How well do first-principles methods describe LN-type ZnTiO3?

Lattice constant c: calculated: PBEsol 13.73 Å; PBE 13.94 Å; r2SCAN 13.75 Å; HSE06 13.73 Å | lab: 13.718 Å (powder X-ray diffraction)
Lattice constant a: calculated: HSE06 5.087 Å; PBEsol 5.076 Å; PBE 5.14 Å; r2SCAN 5.083 Å | lab: 5.095 Å (LiNbO3 type)